Hg2 Mg1 Se1 Te2 (space group #119), (100) surface plane, film thickness 4.6 Å | LDA | E_vac − E_CBM 4.36 eV
chalcopyrite CdGeAs2 (space group I-42d), (110) surface, 4.3 Å film | r²SCAN | surface energy per unit area 0.48 J m⁻²
InGa2PAs2 (space group Imm2), (100) surface, 4.0 Å film | GGA-PBE (remark: doubtful: it includes the strain energy of another functional's geometry) | surface energy per unit area 0.43 J m⁻²
sodium yttrium sulfide (NaYS₂) (space group #166), (112̄0) surface plane, film thickness 8.0 Å | r²SCAN | mean nearest-neighbour (NN) spacing 2.662 Å | film thickness (nucleus to nucleus) 6.052 Å | minimum atomic pair distance r_min 2.592 Å
CoFe (space group Cmmm) | GGA-PBEsol | volume 10.9 A^3/atom [expt.: CoFe (Pm-3m): volume 11.66 Å³/atom (diffraction)]
As1 I1 Ir1, two-dimensional (2D) nanosheet | LDA (remark: doubtful) | electron work function 4.87 eV
Bi1 Sb1 Se1 Te2 (space group #6) | r2SCAN+D3(BJ) | mean interlayer distance 10.23 Å
Zr4Al2CN (space group P-3m1), neutral Al interstitial, 32-atom cell, from the pure elements | PET-OMAD-S (machine-learned potential) | defect formation enthalpy ΔHf -0.26 eV
cesium oxide (Cs₂O) (space group #58), (001) surface plane, film thickness 10.5 Å | r2SCAN+D3(BJ)-ATM | ionization potential (IP) 1.62 eV
ordered InTe₀.₅Se₀.₅ (space group #160), two-dimensional (2D) nanosheet, 3-layer-thick film | PBE+D3(BJ) | cleavage energy 0.32 J m⁻²
GeSiN2O (space group Cc), (010) surface, 11.4 Å film | GGA-PBEsol | theoretical bandgap energy 2.32 eV
ordered In₀.₇₅Ga₀.₂₅Sb (space group #8), (010) surface plane, film thickness 4.6 Å | GGA-PBE | ionization potential (IP) 4.82 eV
ordered LiTa₀.₅Nb₀.₅S₃ (space group #146) | MACE-MPA-0 (machine-learned potential) | formation energy from the elements -0.91 eV atom⁻¹
MnFeNi (space group P3m1), (11-20) surface, 4.9 Å film | GGA-PBEsol (remark: doubtful) | mean nearest-neighbour (NN) spacing 2.280 Å | film thickness (nucleus to nucleus) 3.489 Å | minimum atomic pair distance r_min 2.245 Å
Hf2CSi (space group Imm2) | GGA-PBEsol | volume 14.3 A^3/atom
TiAg intermetallic (space group #129), (110) surface plane, film thickness 6.0 Å | LDA | mean nearest-neighbour (NN) spacing 2.734 Å | film thickness (nucleus to nucleus) 4.024 Å | minimum atomic pair distance r_min 2.687 Å
ordered Hf₀.₅Ti₀.₅O₂ (space group #31), Sb on the Ti site, 1 out of 4 | GGA-PBEsol (remark: doubtful) | substitutional energy 6.45 eV
SiGe7 (space group P-43m) | r²SCAN | volume 22.5 A^3/atom
Bi1 S1 Sb1 Te2 (space group #160), neutral Sb-on-S antisite, 35-atom simulation cell, with respect to the elemental phases | PBE+D3(BJ) | defect formation enthalpy ΔHf 1.74 eV
Ag2 Ge1 S3 (space group #36), (010) surface plane, film thickness 3.5 Å | GGA-PBEsol | E_vac − E_CBM 3.75 eV
Ga3P2As (space group I-4m2), (100) surface, 5.8 Å film | LDA | ionization potential (IP) 5.37 eV
Ge1 Mo1 Si5 W2 (space group #8), (010) surface plane, film thickness 9.1 Å | PET-MAD-S 1.6 (machine-learned potential) | surface energy per unit area 2.07 J m⁻²
zinc selenide (ZnSe), (112̄0)-cut slab, ≈8-Å-thick layer | HSE | theoretical direct band gap 3.099 eV
ordered Mo₀.₅W₀.₅Se₁.₅Te₀.₅ (space group #156), Bi on the Se site (site 4 of 6), 1 out of 18 | rev-vdW-DF2 | theoretical largest energy gap near the Fermi level 0.325 eV | theoretical ε(lowest unoccupied) − ε(highest occupied) 0.000 eV
Al1 As1 Ga1 N1 (space group #156), (112̄0) surface plane, film thickness 9.0 Å | GGA-PBE | mean nearest-neighbour (NN) spacing 2.028 Å | film thickness (nucleus to nucleus) 8.406 Å | minimum atomic pair distance r_min 1.812 Å
BaInBO3F2 (space group P-62c), neutral In vacancy, 48-atom cell | r²SCAN | theoretical largest energy gap near the Fermi level 3.507 eV | theoretical ε(lowest unoccupied) − ε(highest occupied) 0.580 eV
TiNbCo₄ intermetallic (space group #216), neutral Ti vacancy, simulation box of 24 atoms | GGA-PBEsol | average nearest-neighbor outward relaxation at the defect site -0.042 Å | maximum host-atom displacement 0.251 Å
Si2N2O (space group Cmc21), neutral O vacancy, 30-atom cell, from the pure elements | GGA-PBEsol | defect formation enthalpy ΔHf 5.62 eV
magnesium cadmium zinc telluride (MgCdZnTe₃) (space group #156), (112̄0) surface plane, film thickness 4.5 Å | PBE+D3 | E_vac − E_CBM 3.27 eV
β-InSe (space group P63/mmc), sheet, 1 layer | PBE+D3(BJ) | E_vac − E_CBM 4.33 eV [expt.: InSe (layered, R3m): electron affinity 4.45 eV (few layers)]
Ge4 Hf3 Si2 (space group #21) | GGA-PBE | DOS near EF (about ±0.4 eV) 0.363 states/eV per atom
magnesium cadmium zinc sulfide (MgCd₄ZnS₆) (space group #156), Hg on the Cd site (site 3 of 4), 1 out of 16 | GGA-PBEsol | unit cell dimension a 4.047 Å | c lattice constant 19.89 Å | mean dopant–neighbour distance over the 4 closest atoms 2.530 Å | relative change in volume per atom 0.117 %